Calculated properties

[DFT-PBEsol] ScInAl2N4 (P-42m, #111): shear modulus (Hill average) = 69.06 GPa, Young's modulus (Hill average) = 182.2 GPa, elastic constant C11 = 214.6 GPa, elastic constant C12 = 140.6 GPa, elastic constant C13 = 141.0 GPa
[PET-OMAD-S (machine-learned potential)] ZrSiC2 (P3m1): shear modulus (Hill average) = 52.73 GPa, Young's modulus (Hill average) = 142.7 GPa, elastic constant C11 = 279.8 GPa, elastic constant C12 = 91.38 GPa, elastic constant C13 = 96.92 GPa, elastic constant C33 = 332.4 GPa
[rev-vdW-DF2] zinc-blende indium antimonide (F-43m, #216): shear modulus (Hill average) = 17.44 GPa, Young's modulus (Hill average) = 45.23 GPa, elastic constant C11 = 53.13 GPa, elastic constant C12 = 29.09 GPa, elastic constant C44 = 22.38 GPa, Poisson's ratio (Hill average) = 0.297; vs measured: shear modulus 24.2 GPa (zincblende, isotropic polycrystal average), Young's modulus 61.9 GPa (zincblende, isotropic polycrystal average), C11 64.7 GPa (cubic), C12 36.45 GPa (zincblende), C44 30.2 GPa (ZnS type, single crystal, adiabatic), Poisson's ratio 0.27 (sphalerite)
[EAM (force field)] aluminum (Fm-3m, #225), face-centered cubic starting structure: shear modulus (Hill average) = 25.65 GPa, Young's modulus (Hill average) = 69.05 GPa, energy relative to the hcp structure = -1.16 meV/atom; vs measured: shear modulus 26.5 GPa (fcc, polycrystal), Young's modulus 69 GPa (bulk)
[PET-OMat-S (machine-learned potential)] Mg3Ag2Te4 (P-43m): shear modulus (Hill average) = 7.39 GPa, Young's modulus (Hill average) = 20.83 GPa, elastic constant C11 = 44.92 GPa, elastic constant C12 = 34.42 GPa, elastic constant C44 = 9.30 GPa, Poisson's ratio (Hill average) = 0.408
[SevenNet-l3i5 (machine-learned potential)] Li2Lu (Fd-3m, #227): shear modulus (Hill average) = 13.21 GPa, Young's modulus (Hill average) = 34.56 GPa, elastic constant C11 = 42.42 GPa, elastic constant C12 = 23.77 GPa, elastic constant C44 = 16.69 GPa
[PET-OMat-S (machine-learned potential)] Al5NP3As (Imm2, #44): shear modulus (Hill average) = 49.01 GPa, Young's modulus (Hill average) = 124.4 GPa, Poisson's ratio (Hill average) = 0.269, Vickers hardness (empirical estimate) = 7.400 GPa, longitudinal speed of sound in a polycrystal = 7.434 km/s, transverse speed of sound in a polycrystal = 4.177 km/s
[PET-OMat-S (machine-learned potential)] Ti3Zn (Pmm2, #25): shear modulus (Hill average) = 22.35 GPa, Young's modulus (Hill average) = 62.44 GPa, Poisson's ratio (Hill average) = 0.397, longitudinal speed of sound in a polycrystal = 4.979 km/s, transverse speed of sound in a polycrystal = 2.060 km/s, elastic Debye temperature = 272.8 K
[PET-MAD-S 1.6 (machine-learned potential)] PbSi4C5 (I-4, #82): shear modulus (Hill average) = 147.5 GPa, Young's modulus (Hill average) = 354.0 GPa, elastic constant C11 = 361.1 GPa, elastic constant C12 = 95.77 GPa, elastic constant C13 = 129.9 GPa, elastic constant C33 = 335.4 GPa
[PET-OMAD-S (machine-learned potential)] PbSi3CGe3 (Pmm2, #25): shear modulus (Hill average) = 40.75 GPa, Young's modulus (Hill average) = 104.1 GPa
[MACE-MPA-0 (machine-learned potential)] SrMn2SbBi (P3m1, #156): shear modulus (Hill average) = 16.83 GPa, Young's modulus (Hill average) = 43.85 GPa, elastic constant C11 = 61.21 GPa, elastic constant C12 = 18.61 GPa, elastic constant C13 = 25.55 GPa, elastic constant C33 = 74.39 GPa
[PET-OMAD-S (machine-learned potential)] TaTi2C2N (P-3m1, #164): shear modulus (Hill average) = 171.2 GPa, Young's modulus (Hill average) = 423.1 GPa, elastic constant C11 = 479.8 GPa, elastic constant C12 = 147.0 GPa, elastic constant C13 = 171.2 GPa, elastic constant C33 = 461.7 GPa
[SevenNet-0 (machine-learned potential)] Pt10GaAlP2 (Pmmm): shear modulus (Hill average) = 31.84 GPa, Young's modulus (Hill average) = 91.15 GPa, Poisson's ratio (Hill average) = 0.431, longitudinal speed of sound in a polycrystal = 4.026 km/s, transverse speed of sound in a polycrystal = 1.401 km/s, elastic Debye temperature = 190.5 K
[DFT-PBEsol] layered LCO (R-3m, #166): shear modulus (Hill average) = 92.13 GPa, Young's modulus (Hill average) = 232.0 GPa, elastic constant C11 = 369.6 GPa, elastic constant C12 = 113.4 GPa, elastic constant C13 = 76.02 GPa; vs measured: shear modulus 80 GPa (pulse-echo ultrasound), Young's modulus 198 GPa (pulse-echo ultrasound)
[SevenNet-0 (machine-learned potential)] bcc Fe (Im-3m): shear modulus (Hill average) = 55.55 GPa, Young's modulus (Hill average) = 139.7 GPa, elastic constant C11 = 120.9 GPa, elastic constant C12 = 83.15 GPa, elastic constant C44 = 110.1 GPa, Poisson's ratio (Hill average) = 0.257; vs measured: shear modulus 82 GPa (α bcc), Young's modulus 212 GPa (polycrystal, 293 K, flexural resonance), C11 241 GPa (α, 298 K), C12 140 GPa (α, 298 K), C44 116 GPa (α, 298 K), Poisson's ratio 0.28 (α, 293 K)
[GFN1-xTB (tight binding)] Ga3ScO6 (R3, #146): shear modulus (Hill average) = 44.24 GPa, Young's modulus (Hill average) = 118.9 GPa, elastic constant C11 = 223.9 GPa, elastic constant C12 = 104.8 GPa, elastic constant C13 = 69.96 GPa, elastic constant C33 = 209.8 GPa